Simulation summary

| Formula | Space group | System | Theory | Remark | Result | measured |
|---|---|---|---|---|---|---|
| HfSi | Cmmm | started as Amm2 | MS2 | - | average DOS within approximately ±0.4 eV of the Fermi level 0.492 states/eV per atom | - |
| Sn | Ia-3 | - | DFT-LDA | doubtful: it includes the strain energy of another functional's geometry | energy relative to the P63/mmc phase 46.67 meV per atom | - |
| In2AsSb | Pmn2_1, no. 31 | - | DFT (PBEsol) | without LO-TO splitting | highest phonon wavenumber at q = 0 (without LO–TO splitting) 210 cm⁻¹ | - |
| Ga4AlAs5 | Cm | +1% uniaxial strain along [010] | DFT (PBE) | - | volume per atom 24.0 Å³ per atom | - |
| wurtzite AlAs | P6_3mc, no. 186 | - | DFT (PBEsol) | - | volume per atom 22.9 Å³ per atom | AlAs (F-43m): volume = 22.67 Å³/atom (diffraction) |
| HfZrO4 (hafnium zirconium oxide) | P2_1/m, no. 11 | (010) in-plane biaxial strain of -1.2% | PET-OMat-S (machine-learned potential) | - | E(ε) − E(0) 2.915 meV per atom; half-trace of the in-plane stress tensor (compression negative) -3.455 GPa | - |
| Li-Cu compound LiCu2 | P6/mmm, no. 191 | - | PBE+SOC | - | average DOS within approximately ±0.2 eV of the Fermi level 0.279 states/eV per atom; Fermi velocity averaged over the Fermi surface 9.873 10⁵ m/s | - |
| Cr3Si-type Mo3Pt | - | (111) in-plane biaxial strain of +1% | EAM (force field) | - | volume per atom 16.2 Å³ per atom | unstrained Mo3Pt (Pm-3n): volume = 15.50 Å³/atom (diffraction) |
| InGaSe2 (indium gallium selenide) | - | two-dimensional crystal | PBE+D3 | - | computed smallest direct gap 1.664 eV | - |
| Ca2MgF6 (calcium magnesium fluoride) | P-3m1, no. 164 | - | DFT-LDA | - | computed smallest direct gap 6.473 eV | - |
| Nb2S5 (niobium sulfide) | Pbam, no. 55 | at p = 7.5 GPa | r2SCAN meta-GGA | doubtful: it includes the strain energy of another functional's geometry | enthalpy relative to the I4/mmm phase -599.1 meV per atom | - |
| Nb3CS2 | P-3m1, no. 164 | - | DFT (PBEsol) | - | volume per atom 14.0 Å³ per atom | - |
| TaMo3S6Se2 | Pm, no. 6 | (001) in-plane biaxial strain of -2% | PBE+D3(BJ) | - | cell parameter a 5.463 angstrom; unit-cell edge length b 3.155 angstrom; length of lattice vector c 12.30 angstrom; D_calc 6.417 g/cc; ⟨dNN⟩ 2.420 angstrom; shortest S nearest-neighbour distance 2.390 angstrom | - |
| LaAgOS | P3m1, no. 156 | - | DFT (PBEsol) | without LO-TO splitting | highest phonon wavenumber at q = 0 (without LO–TO splitting) 278 cm⁻¹ | - |
| bromargyrite (AgBr) | - | (111) in-plane biaxial strain of +1% | PW91 | doubtful | harmonic mean of the directional hole effective masses 0.580 m₀ | unstrained AgBr (Fm-3m): hole mass = 1.71 m_e (single crystal, polaron mass; one of two values from band anisotropy, cyclotron resonance) |
| ZrGeTe | P4/nmm, no. 129 | - | MACE-MPA-0 (machine-learned potential) | doubtful: it relaxed to a cell whose proportions differ from the given one's by over 8%; without LO-TO splitting | highest phonon wavenumber at q = 0 (without LO–TO splitting) 203 cm⁻¹ | - |
| In2AlAsSb2 | P3m1, no. 156 | - | DFT-LDA | - | volume per atom 29.9 Å³ per atom | - |
| ScInO3 (scandium indium oxide) | R32, no. 155 | (0001) in-plane biaxial strain of -1.5% | DFT (PBEsol) | - | volume per atom 12.0 Å³ per atom | - |
| Cs4Au6S5 (cesium gold sulfide) | P31m, no. 157 | (0001) in-plane biaxial strain of +4.5% | DFT (PBEsol) | - | computed bandgap energy 2.18 eV | - |
| Cs4Cr2S5 (cesium chromium sulfide) | Cm, no. 8 | - | PET-OMat-S (machine-learned potential) | - | incompressibility 11 GPa | - |
| O3-type NaCrS2 | - | - | MACE-MPA-0 (machine-learned potential) | without LO-TO splitting | highest phonon wavenumber at q = 0 (without LO–TO splitting) 300 cm⁻¹ | - |
| GeSi5N8 | Pm, no. 6 | - | r2SCAN meta-GGA | - | volume per atom 10.7 Å³ per atom | - |
| V6CN5 | P2/m, no. 10 | (001) in-plane biaxial strain of +2% | r2SCAN meta-GGA | - | longest N bond length in the first coordination shell 2.141 angstrom; strain perpendicular to the (001) plane -1.567 % | - |
| NaNO2 | Imm2, no. 44 | (100) in-plane biaxial strain of -1.2% | PBE0@PBE | - | computed bandgap energy 5.21 eV | unstrained NaNO2 (Imm2): optical gap = 3.22 eV (77 K, optical absorption onset) |
| galena (PbS) | Fm-3m | - | DFT-LDA | - | VRH shear modulus G 34.87 GPa; E_VRH 88.82 GPa; elastic stiffness c11 164.2 GPa; elastic stiffness c12 15.98 GPa; elastic stiffness c44 19.91 GPa; Poisson's ratio (Voigt–Reuss–Hill average) 0.274 | shear modulus = 31.9 GPa (295 K, Voigt-Reuss-Hill average of measured elastic constants), Young's modulus = 70.2 GPa (300 K, from measured sound speeds, ultrasonic pulse-echo), C11 = 127 GPa (rock salt, 300 K), C12 = 29.8 GPa (300 K), C44 = 23 GPa (300 K), Poisson's ratio = 0.27 (polycrystal) |
| As2SeS2 | - | two-dimensional crystal | BLYP | - | average electron effective mass 1.34 m₀ | - |
| Ge5C3 | Pmm2, no. 25 | - | PET-MAD-S 1.6 (machine-learned potential) | - | volume per atom 14.1 Å³ per atom | - |
| ZrCu5 | F-43m | - | DFT (PBEsol) | - | cell parameter a 6.796 angstrom; D_calc 8.655 g/cc; ⟨dNN⟩ 2.531 angstrom | a = 6.87 Å |
| VHfCN | I-4m2, no. 119 | - | SevenNet-0 (machine-learned potential) | - | volume per atom 10.7 Å³ per atom | - |
| Ba2NbSnO6 (barium niobium tin oxide) | P4/mmm, no. 123 | constrained to the Pb2NbSnO6 lattice | BLYP | - | average DOS within approximately ±0.2 eV of the Fermi level 0.116 states/eV per atom | - |
| In4AsN3 | Cm | - | LAK | doubtful: it includes the strain energy of another functional's geometry | enthalpy of formation -0.04 eV atom⁻¹ | - |
| TaNbN2 (tantalum niobium nitride) | Pmmn, no. 59 | - | DFT (PBE) | doubtful: it includes the strain energy of another functional's geometry | total energy with respect to the Pmma-ordered phase -1.396 meV per atom | - |